Simulation summary

Calculations on MgTe (magnesium telluride) [F-43m] (biaxially strained by -0.8% in the (001) plane) with r2SCAN meta-GGA yield a V/N of 34 Å³ per atom. Measurements on unstrained MgTe (P63mc) find a volume of 32.42 Å³/atom (diffraction).

With DFT (PBEsol), we obtain for GaInSc2O6 [P-3m1] (external pressure of 1.5 GPa) a V/N of 12 Å³ per atom.